Simulation summary

Sr4Cd4SiGe3 in I4mm by SevenNet-0 (machine-learned potential) → volume per atom 27 Å^3/atom
GeO<sub>2</sub> (germanium oxide) in Cmc2<sub>1</sub>, no. 36 by DFT-LDA → volume per atom 10 Å^3/atom; vs measured: GeO2 (P42/mnm): volume = 9.22 Å³/atom (diffraction)
MgSe (magnesium selenide) in R3m, no. 160, +2% uniaxial deformation along [1-100] by r2SCAN meta-GGA → average lateral strain -0.675 %
Ga<sub>2</sub>GeS in I-42d, no. 122 by PBEsol+D3(BJ) (remark: doubtful: it includes the strain energy of another functional's geometry) → enthalpy of formation -0.3 eV/atom
NaTl<sub>3</sub>Br<sub>4</sub> in Cmmm, no. 65 by MACE-MPA-0 (machine-learned potential) → volume per atom 36 Å^3/atom
Ru<sub>2</sub>NiAl<sub>3</sub> in P-3m1, no. 164 by HSE12s → calculated bandgap 0.0 eV
Ba<sub>2</sub>SrMg<sub>2</sub>Bi<sub>4</sub> in C2/m, no. 12 by PET-OMAD-S (machine-learned potential) → volume per atom 34 Å^3/atom
PrRhSi in P4/nmm, no. 129 by DFT (PBEsol) → enthalpy of formation -0.9 eV/atom
Cd2Zn3S2Se3 in R3m, +1% biaxial strain in the (11-20) plane by PET-OMAD-S (machine-learned potential) → lowest Γ-point phonon frequency excluding acoustic modes (imaginary reported as negative) 30.74 cm-1
V3Ge2Sn in Imm2 by r2SCAN meta-GGA (remark: doubtful) → calculated bandgap 0.0 eV
MoIr<sub>2</sub>Ga in P4/mmm, no. 123 by WC → density of states N(E) averaged over approximately E<sub>F</sub> ± 0.2 eV 0.419 states/eV per atom, mean magnitude of the group velocity on the Fermi surface 5.920 10⁵ m/s
MgSnBr<sub>6</sub> in R-3, no. 148, +1.5% (0001) biaxial strain by HSE06 hybrid DFT → calculated bandgap 2.3 eV